According to r²SCAN+D3(BJ), γ-InSe ((0001)-plane biaxial strain: +2.4%, cell clamped out of plane) has a frequency of the lowest Γ-point optical mode (negative values denote imaginary frequencies) of 40.35 cm^-1.
According to r²SCAN+D3(BJ), rhombohedral InFBrI [R3m] has a frequency of the lowest Γ-point optical mode (negative values denote imaginary frequencies) of 49.65 cm^-1.
Experimentally, Zr3N4 (I-43d) has a volume of 10.94 Å³/atom (diffraction). At the DFT (r2SCAN) level, Zr3N4 [C2/m] (remark: doubtful: two programs disagree under PBEsol) shows a volume per atom of 13.6 A^3/atom.
At the SevenNet-0+D3(BJ) (machine-learned potential) level, tetragonal CaGeP2 [I-42d] (remark: doubtful: it relaxed to a cell whose proportions differ from the given one's by over 8%) shows an E_form of -0.56 eV/atom.
At the HSE06+D3(BJ) level, VN2S6 [R3] (+2.25% biaxial strain in the (0001) plane) shows an electronic density of states near the Fermi level (within about 0.2 eV) of 0.289 states/eV per atom, a strain energy of 8.615 meV per atom and an average in-plane stress (tensile positive) of 3.722 GPa.
According to r²SCAN-L, cubic Ta3Sn [Pm-3n] (-1.5% strain along the [111] axis, no transverse cell relaxation) has an electronic density of states near the Fermi level (within about 0.2 eV) of 1.147 states/eV per atom, a strain energy of 2.775 meV per atom and a uniaxial tensile stress (negative in compression) of -2.770 GPa.
According to DFT (r2SCAN), rhombohedral RbYIn2I6 [R3] has a calculated Eg (direct) of 2.749 eV.
At the MACE-MPA-0 (machine-learned potential) level, rhombohedral Ge5STe4 [R-3m] shows a volume per atom of 25.6 A^3/atom.
At the DFT (r2SCAN) level, triclinic GaPSSe3 [P1] (biaxial ε∥ = +0.5%, (001) plane) shows a volume per atom of 26.0 A^3/atom.
According to PET-OMat-S (machine-learned potential), cubic Ca2MnTeO6 [Fm-3m] (remark: not the ground state; without LO-TO splitting) has a top zone-centre optical mode of 680 cm^-1.
At the DFT (r2SCAN) level, W3Ta [P4/mmm] (on the lattice of W3Mo) shows an electronic density of states near the Fermi level (within about 0.2 eV) of 0.332 states/eV per atom and a mean carrier speed at the Fermi energy of 8.155 10⁵ m/s.
According to DFT-PBEsol, tetragonal GaVO4 [I-4] (remark: without LO-TO splitting) has a top zone-centre optical mode of 985 cm^-1.